## cubic Cs2CdPbBr6 [Fm-3m], under biaxial strain of +1% in the (001) plane
PBE results
hole mass (harmonic mean over directions): 0.508 m_e

## tetragonal indium monosulfide [I4/mcm]
PBEsol results
remark: without LO-TO splitting
top optical phonon: 334 cm⁻¹
expt.: InS (Pnnm): highest zone-centre phonon = 317.6 cm⁻¹ (single crystal, 300 K, Raman scattering)